First-principles data

tetragonal ordered BeSe0.5S0.5 [P-4m2, no. 115] by HSE06 => a-axis lattice thermal conductivity at 300 K (BTE, HSE06) 92.93 W m⁻¹ K⁻¹, HSE06-BTE κl ∥ b at 300 K 92.93 W m⁻¹ K⁻¹, lattice thermal conductivity along the c axis at 300 K (BTE, HSE06) 66.79 W m⁻¹ K⁻¹, Λ50 at 300 K (phonon BTE, HSE06) 223.6 nm, isotropic average of κl at 300 K in the absence of isotopic disorder (HSE06 Boltzmann transport calculation) 112.93 W m⁻¹ K⁻¹, τ_4ph⁻¹/τ_tot⁻¹ for heat-carrying phonons at T = 300 K (HSE06, Boltzmann equation) 4.5 %
monoclinic Cs2BiSb [P2_1/c, no. 14] by HSE06 => a-axis lattice thermal conductivity at 300 K (BTE, HSE06) 0.25 W m⁻¹ K⁻¹, HSE06-BTE κl ∥ b at 300 K 0.40 W m⁻¹ K⁻¹, lattice thermal conductivity along the c axis at 300 K (BTE, HSE06) 0.25 W m⁻¹ K⁻¹, Λ50 at 300 K (phonon BTE, HSE06) 9.7 nm, isotropic average of κl at 300 K in the absence of isotopic disorder (HSE06 Boltzmann transport calculation) 0.29 W m⁻¹ K⁻¹, τ_4ph⁻¹/τ_tot⁻¹ for heat-carrying phonons at T = 300 K (HSE06, Boltzmann equation) 13.5 %
monoclinic SiTe2O8 [C2, no. 5] by HSE06 => a-axis lattice thermal conductivity at 300 K (BTE, HSE06) 12.65 W m⁻¹ K⁻¹, HSE06-BTE κl ∥ b at 300 K 24.84 W m⁻¹ K⁻¹, lattice thermal conductivity along the c axis at 300 K (BTE, HSE06) 21.12 W m⁻¹ K⁻¹, Λ50 at 300 K (phonon BTE, HSE06) 112.0 nm, isotropic average of κl at 300 K in the absence of isotopic disorder (HSE06 Boltzmann transport calculation) 19.84 W m⁻¹ K⁻¹, τ_4ph⁻¹/τ_tot⁻¹ for heat-carrying phonons at T = 300 K (HSE06, Boltzmann equation) 9.4 %
orthorhombic scandium aluminate [Pna2_1, no. 33] by HSE06 => a-axis lattice thermal conductivity at 300 K (BTE, HSE06) 6.13 W m⁻¹ K⁻¹, HSE06-BTE κl ∥ b at 300 K 4.13 W m⁻¹ K⁻¹, lattice thermal conductivity along the c axis at 300 K (BTE, HSE06) 4.57 W m⁻¹ K⁻¹, Λ50 at 300 K (phonon BTE, HSE06) 23.6 nm, isotropic average of κl at 300 K in the absence of isotopic disorder (HSE06 Boltzmann transport calculation) 4.97 W m⁻¹ K⁻¹, τ_4ph⁻¹/τ_tot⁻¹ for heat-carrying phonons at T = 300 K (HSE06, Boltzmann equation) 3.9 %
X2-Sc2SiO5 [C2/c] by HSE06 => a-axis lattice thermal conductivity at 300 K (BTE, HSE06) 3.49 W m⁻¹ K⁻¹, HSE06-BTE κl ∥ b at 300 K 2.85 W m⁻¹ K⁻¹, lattice thermal conductivity along the c axis at 300 K (BTE, HSE06) 3.08 W m⁻¹ K⁻¹, Λ50 at 300 K (phonon BTE, HSE06) 17.0 nm, isotropic average of κl at 300 K in the absence of isotopic disorder (HSE06 Boltzmann transport calculation) 3.09 W m⁻¹ K⁻¹, τ_4ph⁻¹/τ_tot⁻¹ for heat-carrying phonons at T = 300 K (HSE06, Boltzmann equation) 12.8 %; vs experiment: thermal conductivity = 2.41 W/(m K) (polycrystal, 295 K, hot disk)
tetragonal BaSr2GaO4F [I4/mcm, no. 140] by HSE06 => a-axis lattice thermal conductivity at 300 K (BTE, HSE06) 2.26 W m⁻¹ K⁻¹, HSE06-BTE κl ∥ b at 300 K 2.26 W m⁻¹ K⁻¹, lattice thermal conductivity along the c axis at 300 K (BTE, HSE06) 2.49 W m⁻¹ K⁻¹, Λ50 at 300 K (phonon BTE, HSE06) 11.8 nm, isotropic average of κl at 300 K in the absence of isotopic disorder (HSE06 Boltzmann transport calculation) 2.34 W m⁻¹ K⁻¹, τ_4ph⁻¹/τ_tot⁻¹ for heat-carrying phonons at T = 300 K (HSE06, Boltzmann equation) 11.0 %
triclinic Cu2ZnSnSeS3 [P1, no. 1] by HSE06 => a-axis lattice thermal conductivity at 300 K (BTE, HSE06) 7.09 W m⁻¹ K⁻¹, HSE06-BTE κl ∥ b at 300 K 6.58 W m⁻¹ K⁻¹, lattice thermal conductivity along the c axis at 300 K (BTE, HSE06) 7.46 W m⁻¹ K⁻¹, Λ50 at 300 K (phonon BTE, HSE06) 229.0 nm, isotropic average of κl at 300 K in the absence of isotopic disorder (HSE06 Boltzmann transport calculation) 7.16 W m⁻¹ K⁻¹, τ_4ph⁻¹/τ_tot⁻¹ for heat-carrying phonons at T = 300 K (HSE06, Boltzmann equation) 15.3 %
triclinic Ba3Al6Si2O16 [P1, no. 1] by HSE06 => a-axis lattice thermal conductivity at 300 K (BTE, HSE06) 2.06 W m⁻¹ K⁻¹, HSE06-BTE κl ∥ b at 300 K 1.67 W m⁻¹ K⁻¹, lattice thermal conductivity along the c axis at 300 K (BTE, HSE06) 1.47 W m⁻¹ K⁻¹, Λ50 at 300 K (phonon BTE, HSE06) 6.5 nm, isotropic average of κl at 300 K in the absence of isotopic disorder (HSE06 Boltzmann transport calculation) 1.74 W m⁻¹ K⁻¹, τ_4ph⁻¹/τ_tot⁻¹ for heat-carrying phonons at T = 300 K (HSE06, Boltzmann equation) 10.5 %
monoclinic Sr2Bi2O5 [P2_1/m, no. 11] by HSE06 => a-axis lattice thermal conductivity at 300 K (BTE, HSE06) 1.47 W m⁻¹ K⁻¹, HSE06-BTE κl ∥ b at 300 K 2.98 W m⁻¹ K⁻¹, lattice thermal conductivity along the c axis at 300 K (BTE, HSE06) 3.00 W m⁻¹ K⁻¹, Λ50 at 300 K (phonon BTE, HSE06) 33.2 nm, isotropic average of κl at 300 K in the absence of isotopic disorder (HSE06 Boltzmann transport calculation) 2.45 W m⁻¹ K⁻¹, τ_4ph⁻¹/τ_tot⁻¹ for heat-carrying phonons at T = 300 K (HSE06, Boltzmann equation) 7.8 %
triclinic TlBaLaSi3O9 [P-1, no. 2] by HSE06 => a-axis lattice thermal conductivity at 300 K (BTE, HSE06) 1.04 W m⁻¹ K⁻¹, HSE06-BTE κl ∥ b at 300 K 0.75 W m⁻¹ K⁻¹, lattice thermal conductivity along the c axis at 300 K (BTE, HSE06) 1.05 W m⁻¹ K⁻¹, Λ50 at 300 K (phonon BTE, HSE06) 4.1 nm, isotropic average of κl at 300 K in the absence of isotopic disorder (HSE06 Boltzmann transport calculation) 0.96 W m⁻¹ K⁻¹, τ_4ph⁻¹/τ_tot⁻¹ for heat-carrying phonons at T = 300 K (HSE06, Boltzmann equation) 11.8 %
trigonal SrRu2O6 [P-31m, no. 162] by HSE06 (remark: without scattering by spins) => a-axis lattice thermal conductivity at 300 K (BTE, HSE06) 9.82 W m⁻¹ K⁻¹, HSE06-BTE κl ∥ b at 300 K 9.82 W m⁻¹ K⁻¹, lattice thermal conductivity along the c axis at 300 K (BTE, HSE06) 4.10 W m⁻¹ K⁻¹, isotropic average of κl at 300 K in the absence of isotopic disorder (HSE06 Boltzmann transport calculation) 8.02 W m⁻¹ K⁻¹, largest eigenvalue of the κl tensor at 300 K (HSE06 + BTE) 9.82 W m⁻¹ K⁻¹
CuAuSe3S [P21/m] by HSE06 => a-axis lattice thermal conductivity at 300 K (BTE, HSE06) 1.69 W m⁻¹ K⁻¹, HSE06-BTE κl ∥ b at 300 K 4.18 W m⁻¹ K⁻¹, lattice thermal conductivity along the c axis at 300 K (BTE, HSE06) 4.56 W m⁻¹ K⁻¹, Λ50 at 300 K (phonon BTE, HSE06) 55.9 nm, isotropic average of κl at 300 K in the absence of isotopic disorder (HSE06 Boltzmann transport calculation) 3.55 W m⁻¹ K⁻¹, τ_4ph⁻¹/τ_tot⁻¹ for heat-carrying phonons at T = 300 K (HSE06, Boltzmann equation) 8.2 %
monoclinic HfSnO4 [P2_1/c, no. 14] by HSE06 => a-axis lattice thermal conductivity at 300 K (BTE, HSE06) 12.15 W m⁻¹ K⁻¹, HSE06-BTE κl ∥ b at 300 K 13.36 W m⁻¹ K⁻¹, lattice thermal conductivity along the c axis at 300 K (BTE, HSE06) 10.48 W m⁻¹ K⁻¹, Λ50 at 300 K (phonon BTE, HSE06) 84.6 nm, isotropic average of κl at 300 K in the absence of isotopic disorder (HSE06 Boltzmann transport calculation) 12.12 W m⁻¹ K⁻¹, τ_4ph⁻¹/τ_tot⁻¹ for heat-carrying phonons at T = 300 K (HSE06, Boltzmann equation) 2.6 %
CrVO4-type indium phosphate by HSE06 => a-axis lattice thermal conductivity at 300 K (BTE, HSE06) 11.66 W m⁻¹ K⁻¹, HSE06-BTE κl ∥ b at 300 K 7.42 W m⁻¹ K⁻¹, lattice thermal conductivity along the c axis at 300 K (BTE, HSE06) 7.94 W m⁻¹ K⁻¹, Λ50 at 300 K (phonon BTE, HSE06) 42.4 nm, isotropic average of κl at 300 K in the absence of isotopic disorder (HSE06 Boltzmann transport calculation) 9.02 W m⁻¹ K⁻¹, τ_4ph⁻¹/τ_tot⁻¹ for heat-carrying phonons at T = 300 K (HSE06, Boltzmann equation) 7.0 %
Cs2RbGaOS2 [P21/c] by HSE06 => a-axis lattice thermal conductivity at 300 K (BTE, HSE06) 0.35 W m⁻¹ K⁻¹, HSE06-BTE κl ∥ b at 300 K 0.29 W m⁻¹ K⁻¹, lattice thermal conductivity along the c axis at 300 K (BTE, HSE06) 0.35 W m⁻¹ K⁻¹, Λ50 at 300 K (phonon BTE, HSE06) 6.9 nm, isotropic average of κl at 300 K in the absence of isotopic disorder (HSE06 Boltzmann transport calculation) 0.33 W m⁻¹ K⁻¹, τ_4ph⁻¹/τ_tot⁻¹ for heat-carrying phonons at T = 300 K (HSE06, Boltzmann equation) 15.8 %
monoclinic Mg6SeS5 [C2/m, no. 12] by HSE06 => a-axis lattice thermal conductivity at 300 K (BTE, HSE06) 6.02 W m⁻¹ K⁻¹, HSE06-BTE κl ∥ b at 300 K 5.66 W m⁻¹ K⁻¹, lattice thermal conductivity along the c axis at 300 K (BTE, HSE06) 6.07 W m⁻¹ K⁻¹, Λ50 at 300 K (phonon BTE, HSE06) 38.2 nm, isotropic average of κl at 300 K in the absence of isotopic disorder (HSE06 Boltzmann transport calculation) 5.91 W m⁻¹ K⁻¹, τ_4ph⁻¹/τ_tot⁻¹ for heat-carrying phonons at T = 300 K (HSE06, Boltzmann equation) 10.4 %